formula & space group & system & functional & remark & net moment [μB per atom] & experiment \\
\hline
marcasite FeTe2 & Pnnm & (010) surface, 15.4 Å film & PBE & - & 0.22 & - \\
CuZn2As2O8 & P-1 & (001) surface, 6.3 Å film & PBE+D3(BJ) & - & 0.08 & - \\
orthorhombic Ni$_{5}$Fe$_{3}$ & Amm2 & - & LAK & - & 1.53 & - \\
FePdNi & Imm2 & - & BLYP & - & 1.24 & - \\
L10 NiPt & P4/mmm & - & LDA & - & 0.46 & Ni0.5Pt0.5 (alloy, Fm-3m): saturation moment per atom 0.22 μB (average moment per atom) \\
EuZn2P2 & P-3m1 & - & PBE+D3(BJ)+U & - & 1.40 & saturation moment per atom 1.4 μB (trigonal anti-La2O3 (CaAl2Si2) type, single crystal, in a saturating field, magnetisation versus field) \\
(100)-oriented orthorhombic CoFeB$_{2}$ surface & Pmn2$_{1}$ & 9.0 Å film & PBEsol & - & 0.28 & - \\
(110)-oriented cubic FeMn surface & Pm$\bar{3}$m & 5.8 Å film & LDA & doubtful & 1.05 & - \\
L10 GaMn & P4/mmm & - & AM05 & - & 1.28 & - \\
(010)-oriented orthorhombic Ni$_{3}$FeB$_{4}$ surface & Amm2 & 7.1 Å film & PBE & - & 0.16 & - \\
Co & Fd-3m & (111) surface, 13.2 Å film & PBEsol & - & 1.70 & - \\
VO2 & Pnma & (001) surface, 8.4 Å film & PBEsol & - & 0.33 & - \\
(110)-oriented CsCl-type RhMn surface & - & 12.7 Å film & PBEsol & - & 2.04 & - \\
NaTmO2 & I41/amd & (001) surface, 7.7 Å film & PBE & - & 0.50 & - \\
(001)-oriented tetragonal CoFe$_{4}$ surface & I4/mmm & 14.3 Å film & PBE & - & 2.47 & - \\
orthorhombic LaCeTe$_{6}$ & Amm2 & 2D sheet, 2 layers & PBE+D3(BJ) & - & 0.06 & - \\